Computed values

protonated trititanate [C2/m] by r2SCAN + spin-orbit coupling -> r2SCAN gap with the coupling 3.54 eV; vs experiment: Ti3O5(OH)2 (layered trititanate, C2/m): band gap = 3.65 eV (nanostructure, UV-vis diffuse reflectance)
KPbP [P6_3mc] by r2SCAN + spin-orbit coupling -> r2SCAN gap with the coupling 0.66 eV
Mg3As2 [R-3c] by r2SCAN + spin-orbit coupling -> r2SCAN gap with the coupling 1.36 eV; vs experiment: Mg3As2 (cubic, Ia-3): band gap = 2.6 eV
orthorhombic L-cysteine (C3H7NO2S) by r2SCAN + spin-orbit coupling -> r2SCAN gap with the coupling 5.12 eV; vs experiment: optical gap = 4.68 eV (powder, UV transmission in KBr pellet)
La2YIn3Te6 [C2/m] by r2SCAN + spin-orbit coupling -> r2SCAN gap with the coupling 0.33 eV
LuBi2O4I [P4/mmm] by r2SCAN + spin-orbit coupling -> r2SCAN gap with the coupling 1.38 eV
Fr2LuAgF6 [Fm-3m] by r2SCAN + spin-orbit coupling -> r2SCAN gap with the coupling 3.63 eV
CuCdVO4 [Cmcm] by r2SCAN + spin-orbit coupling -> r2SCAN gap with the coupling 1.18 eV
BaAg2Se2 [Pnma] by r2SCAN + spin-orbit coupling -> r2SCAN gap with the coupling 0.69 eV
Na3AgHf2Se6 [C2/m] by r2SCAN + spin-orbit coupling -> r2SCAN gap with the coupling 1.53 eV
Li2SrSe2 [P-3m1] by r2SCAN + spin-orbit coupling -> r2SCAN gap with the coupling 3.28 eV
CaZnSiO4 [Cmcm] by r2SCAN + spin-orbit coupling -> r2SCAN gap with the coupling 3.69 eV
Rb2Mg(SO4)2·6H2O [P2_1/c] by r2SCAN + spin-orbit coupling -> r2SCAN gap with the coupling 5.86 eV
C8H12N12 [P2_1/c] by r2SCAN + spin-orbit coupling -> r2SCAN gap with the coupling 2.17 eV
K3Sr2SbO6 [C2/m] by r2SCAN + spin-orbit coupling -> r2SCAN gap with the coupling 2.99 eV
MgScInBr6 [P312] by r2SCAN + spin-orbit coupling -> r2SCAN gap with the coupling 2.24 eV
NaCa2Br5 [Cmcm] by r2SCAN + spin-orbit coupling -> r2SCAN gap with the coupling 5.03 eV
BaCaZnBi2 [Cmc2_1] by r2SCAN + spin-orbit coupling -> r2SCAN gap with the coupling 0.00 eV
RbPdPSe4 [I4/mcm] by r2SCAN + spin-orbit coupling -> r2SCAN gap with the coupling 1.35 eV
InTa3O9 [P2_1/m] by r2SCAN + spin-orbit coupling -> r2SCAN gap with the coupling 3.48 eV
Mg(SH)I [P6_3mc] by r2SCAN + spin-orbit coupling -> r2SCAN gap with the coupling 3.55 eV
SrCu(HF2)F4 [P-1] by r2SCAN + spin-orbit coupling -> r2SCAN gap with the coupling 1.84 eV
Ag3VS4 [P-43m] by r2SCAN + spin-orbit coupling -> r2SCAN gap with the coupling 0.84 eV
LaAsS3 [Pna21] by r2SCAN + spin-orbit coupling -> r2SCAN gap with the coupling 1.38 eV